{"formula": "Cs2Ag2Cd2Te3Se", "sg": "C2", "xc": "DD-RSH-CAM", "calculated band gap [eV]": 2.13}
{"formula": "Al3P2As", "sg": "Imm2", "case": "under an applied pressure of 2 GPa", "xc": "DD-r2SCANH", "calculated band gap [eV]": 2.32}
{"formula": "Au4Al3", "sg": "I4/mmm", "case": "+1.8% shear strain between [110] and [001]", "xc": "vdW-DF-cx", "calculated band gap [eV]": 0.00}
{"formula": "CaNiSn3", "sg": "I4mm", "xc": "HISS+SOC", "calculated band gap [eV]": 0.00}
{"formula": "molybdenum(VI) oxide-II", "sg": "P2_1/m", "case": "(001) in-plane biaxial strain of +4.5%, no out-of-plane cell relaxation", "measured": "unstrained MoO3 (Pnma): band gap 2.9 eV (direct)", "xc": "DFT (LDA)", "calculated band gap [eV]": 2.37}
{"formula": "CaNi3In2", "sg": "P6/mmm", "xc": "DFT-HSE06", "calculated band gap [eV]": 0.00}
{"formula": "SrCa2N2", "sg": "P-3m1", "xc": "TPSSh", "calculated band gap [eV]": 2.28}
{"formula": "TiMo3S4Te4", "sg": "P3m1", "xc": "N12-SX", "calculated band gap [eV]": 0.00}
{"formula": "FeB-type hafnium monosilicide", "sg": "Pnma", "case": "applied [010]–[100] shear of +2.25%", "xc": "HSE12s", "calculated band gap [eV]": 0.00}
{"formula": "bcc potassium", "case": "under biaxial strain of +1% in the (001) plane", "measured": "unstrained K (Im-3m): band gap 0 eV (a metal, no gap)", "xc": "DFT-HSE06", "calculated band gap [eV]": 0.00}
{"formula": "L12 AuPd3", "xc": "DFT-r2SCAN", "calculated band gap [eV]": 0.00}
{"formula": "Sr2NbO4", "sg": "I4/mmm", "case": "uniaxial strain ε = +1% along [110]", "xc": "DFT-HSE06", "calculated band gap [eV]": 0.00}
{"formula": "CoNi2Cd3", "sg": "P4/mmm", "xc": "DFT-HSE06", "calculated band gap [eV]": 0.00}
{"formula": "VMn3Sn2C2", "sg": "P3m1", "case": "same cell size and shape as VMn3Ga2C2", "xc": "DFT-r2SCAN", "calculated band gap [eV]": 0.00}
{"formula": "Y2VSbO8", "sg": "I-4m2", "case": "same cell size and shape as Y2VAsO8", "xc": "DFT (LDA)", "calculated band gap [eV]": 3.58}
{"formula": "Co6In2CN", "sg": "Fm-3m", "xc": "PBEsol+SOC", "calculated band gap [eV]": 0.00}
{"formula": "ZnN6", "sg": "P2_1/c", "xc": "HSE06+D3(BJ)", "calculated band gap [eV]": 4.94}
{"formula": "YCuZn5", "sg": "P4/mmm", "xc": "DFT (LDA)", "calculated band gap [eV]": 0.00}
{"formula": "AgCuCdGeSe2S2", "sg": "C2", "xc": "PBE0-1/3", "calculated band gap [eV]": 2.47}
{"formula": "BeTe", "sg": "P42/mnm", "measured": "BeTe (zincblende, F-43m): band gap 2.7 eV", "xc": "GLLB-SC", "calculated band gap [eV]": 3.23}
{"formula": "FeRh2In", "sg": "R-3m", "case": "under biaxial strain of +2% in the (0001) plane", "xc": "DFT-HSE06", "remark": "not the ground state", "calculated band gap [eV]": 0.00}
{"formula": "alpha-silver gallium oxide", "case": "uniaxial strain ε = -1.5% along [1-100]", "measured": "unstrained AgGaO2 (α, delafossite, R-3m): band gap 2.38 eV", "xc": "BLYP+D3(BJ)", "calculated band gap [eV]": 0.55}
{"formula": "ZrV3C4", "sg": "Pmmm", "xc": "HSEsol", "calculated band gap [eV]": 0.00}
{"formula": "Zr2HfNbSe8", "sg": "C2/m", "case": "+2% biaxial strain in the (100) plane", "xc": "optB86b-vdW", "calculated band gap [eV]": 0.00}
{"formula": "LiZrIrSi", "sg": "F-43m", "xc": "vdW-DF-cx", "calculated band gap [eV]": 1.41}
{"formula": "BaAs", "sg": "P-62m", "case": "same cell size and shape as BaSb", "xc": "M05-2X", "calculated band gap [eV]": 2.70}
{"formula": "lanthanum fluoride selenide", "sg": "P4/nmm", "case": "same cell size and shape as YSeF", "measured": "unstrained LaSeF (P4/nmm): band gap 2.3 eV (powder, diffuse reflectance)", "xc": "mBEEF", "calculated band gap [eV]": 1.26}
{"formula": "MgMn2HgTe4", "sg": "Pm", "xc": "HISS", "remark": "not the ground state", "calculated band gap [eV]": 1.49}
{"formula": "PdAg2Br6", "sg": "P-31m", "xc": "GW (G0W0 from HSE06)", "calculated band gap [eV]": 0.86}
{"formula": "GeSi2", "sg": "I4_1/amd", "case": "under an applied pressure of 1.5 GPa", "xc": "DFT-HSE06", "calculated band gap [eV]": 1.06}
{"formula": "Sc2RuAg2", "sg": "I4/mmm", "xc": "DFT-HSE06", "calculated band gap [eV]": 0.00}
{"formula": "MnIn", "sg": "Pm-3m", "xc": "DFT-HSE06", "remark": "not the ground state", "calculated band gap [eV]": 0.00}